{"compound": "Sr4OBr6", "space_group": "P63mc, #186", "method": "r2SCAN+rVV10", "volume [Å³/atom]": 28.6}
{"compound": "PbCd2O4", "space_group": "Pbam", "method": "r²SCAN", "volume [Å³/atom]": 13.4}
{"compound": "ZnCrO4 (zinc chromate)", "space_group": "I-4, #82", "method": "r2SCAN+U", "volume [Å³/atom]": 18.9}
{"compound": "LiMoF4", "space_group": "Pbcn", "method": "r2SCAN+U", "volume [Å³/atom]": 11.5}
{"compound": "CoSn(BO3)2", "space_group": "R-3, #148", "method": "r2SCAN+U", "volume [Å³/atom]": 9.7}
{"compound": "Ti4MoBeTe2", "space_group": "I4/mcm, #140", "method": "r²SCAN", "volume [Å³/atom]": 16.8}
{"compound": "K3CoF6", "space_group": "I4/m", "system": "no spin", "method": "r2SCAN+U", "volume [Å³/atom]": 15.5}
{"compound": "Mn3Pt5Zn2", "space_group": "P4/m, #83", "method": "r²SCAN", "volume [Å³/atom]": 14.5}
{"compound": "CsSi (cesium monosilicide)", "space_group": "I-4, #82", "method": "r2SCAN+rVV10", "volume [Å³/atom]": 39.6, "lab value": "CsSi (P-43n): volume 38.53 Å³/atom (293 K, diffraction)"}
{"compound": "GdZn2", "space_group": "Imma, #74", "method": "r²SCAN", "volume [Å³/atom]": 20.1}
{"compound": "CeOBr2", "space_group": "P63/mmc, #194", "method": "r2SCAN+rVV10", "volume [Å³/atom]": 23.5}
{"compound": "SrYbAg2Sb2", "space_group": "P3m1, #156", "system": "no spin", "method": "r²SCAN", "volume [Å³/atom]": 26.6}
{"compound": "KRe3O2N4", "space_group": "Cm, #8", "method": "r2SCAN+rVV10", "volume [Å³/atom]": 14.9}
{"compound": "ZrCoAl", "space_group": "Cmcm, #63", "method": "r²SCAN", "volume [Å³/atom]": 15.6}
{"compound": "SrSiH2", "space_group": "Pnma", "method": "r²SCAN", "volume [Å³/atom]": 15.8}
{"compound": "Ca2CdSb2", "space_group": "Cmc21, #36", "method": "r2SCAN+rVV10", "volume [Å³/atom]": 29.3, "lab value": "Ca2CdSb2 (Pnma): volume 29.25 Å³/atom (120 K, diffraction)"}
{"compound": "Mg2SI2", "space_group": "P3m1, #156", "method": "r2SCAN+D3", "volume [Å³/atom]": 29.3}
{"compound": "rock-salt lithium iodide", "method": "HSE06", "volume [Å³/atom]": 27.0, "lab value": "volume 27.00 Å³/atom (diffraction)"}
{"compound": "LiMnScF7", "space_group": "Cc", "method": "r2SCAN+U", "volume [Å³/atom]": 11.9}
{"compound": "SbAsS3", "space_group": "P21/c, #14", "method": "r²SCAN", "volume [Å³/atom]": 27.1}
{"compound": "FeS2", "space_group": "R-3m", "system": "no spin", "method": "PBE", "volume [Å³/atom]": 15.0, "lab value": "FeS2 (Pa-3): volume 13.24 Å³/atom (diffraction)"}
{"compound": "Li2CaYbBi2", "space_group": "P-3m1, #164", "method": "r²SCAN", "volume [Å³/atom]": 25.7}
{"compound": "La4RuBrCl3", "space_group": "P-1, #2", "method": "HSEsol", "volume [Å³/atom]": 31.0}
{"compound": "CsLuCd3S5", "space_group": "R3m, #160", "method": "r²SCAN", "volume [Å³/atom]": 26.5}
{"compound": "ThAsO", "space_group": "P4/nmm, #129", "method": "PBE", "volume [Å³/atom]": 19.3}
{"compound": "Ca4P2O", "space_group": "I4/mmm, #139", "method": "r2SCAN+rVV10", "volume [Å³/atom]": 21.4}
{"compound": "CdTe (cadmium telluride)", "space_group": "I4/mmm, #139", "method": "PBE", "volume [Å³/atom]": 44.7, "lab value": "CdTe (F-43m): volume 34.01 Å³/atom (diffraction)"}
{"compound": "K2Te3 (potassium tritelluride)", "space_group": "Cmc21, #36", "method": "r2SCAN+rVV10", "volume [Å³/atom]": 36.9, "lab value": "K2Te3 (Pnma): volume 38.32 Å³/atom (diffraction)"}
{"compound": "LiSrGaH6", "space_group": "F-43m, #216", "method": "r²SCAN", "volume [Å³/atom]": 11.1}
{"compound": "WMo2Si6", "space_group": "C222, #21", "method": "r²SCAN", "volume [Å³/atom]": 13.3}
{"compound": "15R-SiC", "space_group": "R3m", "method": "PBE", "volume [Å³/atom]": 10.8, "lab value": "SiC (P3m1): volume 10.34 Å³/atom (diffraction)"}
{"compound": "Zn3CoO4", "space_group": "Pmn21", "method": "r²SCAN", "volume [Å³/atom]": 11.8}